First-principles data

According to PBEsol, Cd4SSeTe2 (No. 6) has a unit-cell edge length a of 7.200 Å, a length of lattice vector b of 4.400 Å, a unit cell dimension c of 7.609 Å, a calculated density of 5.620 g cm⁻³, an average nearest-neighbor distance ⟨dNN⟩ of 2.624 Å and a lattice angle β of the conventional cell of 90.04 °.

According to r2SCAN, ZrTi3Si2Ge2 (Pm) has a unit-cell edge length a of 5.161 Å, a length of lattice vector b of 3.670 Å, a unit cell dimension c of 7.281 Å, a calculated density of 5.616 g cm⁻³, an average nearest-neighbor distance ⟨dNN⟩ of 2.539 Å and a lattice angle β of the conventional cell of 110.7 °.

At the r2SCAN level, Hf2MoN3 (No. 164) (+2.4% isotropic strain within the (0001) plane) shows a unit-cell edge length a of 3.275 Å, a unit cell dimension c of 7.315 Å, a calculated density of 12.10 g cm⁻³, an average nearest-neighbor distance ⟨dNN⟩ of 2.212 Å, a minimum first-shell distance around N of 2.172 Å and a maximum distance from N to its first-shell neighbors of 2.326 Å.

According to rev-vdW-DF2, WSeTe (P-6m2) has a unit-cell edge length a of 3.415 Å, a unit cell dimension c of 13.62 Å, a calculated density of 9.430 g cm⁻³ and an average nearest-neighbor distance ⟨dNN⟩ of 2.644 Å.

According to PBEsol, Cd2STe (No. 160) has a unit-cell edge length a of 4.351 Å, a unit cell dimension c of 21.43 Å, a calculated density of 5.450 g cm⁻³ and an average nearest-neighbor distance ⟨dNN⟩ of 2.598 Å.

According to PBE, Mo2Ni3Si (No. 194) has a unit-cell edge length a of 4.744 Å and a unit cell dimension c of 7.529 Å. Experiment gives it a = 4.745, c = 7.578 Å.

At the LDA level, Na3FeO4 (Pmn21) (+0.8% biaxial strain in the (001) plane) shows a unit-cell edge length a of 8.885 Å, a length of lattice vector b of 4.681 Å, a unit cell dimension c of 4.607 Å, a calculated density of 3.273 g cm⁻³, an average nearest-neighbor distance ⟨dNN⟩ of 1.920 Å and a minimum first-shell distance around O of 1.686 Å.

According to PBE+U, Gd2Ga2Ge5 (No. 12) has a unit-cell edge length a of 8.351 Å, a length of lattice vector b of 8.614 Å, a unit cell dimension c of 10.74 Å and a lattice angle β of the conventional cell of 101.6 °.

At the PBE+D3(BJ) level, CdZnP2S6 (No. 5) (-1% isotropic strain within the (001) plane) shows a unit-cell edge length a of 5.997 Å, a length of lattice vector b of 10.39 Å, a unit cell dimension c of 6.741 Å, a calculated density of 3.572 g cm⁻³, an average nearest-neighbor distance ⟨dNN⟩ of 2.148 Å and a minimum first-shell distance around Zn of 2.541 Å.

According to PBEsol, CoPtNi6Si8 (No. 6) (under 2.5 GPa) has a unit-cell edge length a of 5.111 Å, a length of lattice vector b of 3.352 Å, a unit cell dimension c of 11.21 Å, a calculated density of 7.186 g cm⁻³, an average nearest-neighbor distance ⟨dNN⟩ of 2.268 Å and a minimum first-shell distance around Pt of 2.357 Å.

According to PBE, Mn6FeNi7 (No. 123) has a unit-cell edge length a of 2.930 Å, a unit cell dimension c of 20.09 Å, a calculated density of 7.664 g cm⁻³ and an average nearest-neighbor distance ⟨dNN⟩ of 2.516 Å.

At the PBEsol level, MnFe2PdNi2 (No. 8) shows a unit-cell edge length a of 8.034 Å, a length of lattice vector b of 3.639 Å, a unit cell dimension c of 5.122 Å, a calculated density of 9.105 g cm⁻³, an average nearest-neighbor distance ⟨dNN⟩ of 2.471 Å and a lattice angle β of the conventional cell of 108.0 °.